DFT results

orthorhombic CaAgSb in Pnma, no. 62 / ωB97X / calculated smallest direct gap 4.750 eV / median optical transition energy E$_{med}$ 7.419 eV
monoclinic Sr$_{2}$V$_{2}$O$_{7}$ in C2/m, no. 12 / HSE06 / calculated smallest direct gap 5.165 eV / directionally averaged hole effective mass (harmonic mean) 2.841 m_0; vs expt.: Sr2V2O7 (P-1): band gap 2.97 eV (powder, UV-visible absorption edge)
tetragonal Li$_{10}$SiP$_{2}$Se$_{12}$ in P4$_{2}$mc, no. 105, uniaxial strain ∥ [100]: -0.5% / HISS / calculated smallest direct gap 2.983 eV
Sn3GeTe4 in P2/c / HSE06 / calculated smallest direct gap 0.207 eV